DFT results

- NaNbO3 (#161): LDA average volume per atom 11.8 A^3/atom; vs experiment: volume = 11.93 Å³/atom (84 K, diffraction)
- GaAl2As3 (#44): PBE average volume per atom 23.6 A^3/atom
- Li2LuCl5 (I4/m), -1.5% uniaxial strain along [110]: WC average volume per atom 22.4 A^3/atom
- TaNbC2 (#187), (0001)-plane biaxial strain: +1.5%: PBE average volume per atom 11.9 A^3/atom
- Ba2ZrTiO6 (Pmm2), at 2 GPa: PBEsol average volume per atom 13.7 A^3/atom
- AlIn (#166): r²SCAN average volume per atom 21.3 A^3/atom
- Pb3Cd3S2Se4 (#99), (110)-plane biaxial strain: -0.8%: PET-OMat-S (machine-learned potential) average volume per atom 25.9 A^3/atom
- cubic PbHfO3 (Pm-3m), at 6 GPa: PBE average volume per atom 13.8 A^3/atom; vs experiment: PbHfO3 (Pbam) at ambient pressure: volume = 13.97 Å³/atom (diffraction)
- simple cubic Bi: PBE average volume per atom 35.1 A^3/atom; vs experiment: Bi (R-3m): volume = 35.39 Å³/atom (diffraction)
- AuAg2CuIn (R3m): r²SCAN average volume per atom 17.5 A^3/atom
- Al3NP2 (#156), (0001)-plane biaxial strain: +1.5%: r²SCAN average volume per atom 17.2 A^3/atom
- Nb2CN (Fd-3m): PET-OMat-S (machine-learned potential) average volume per atom 11.3 A^3/atom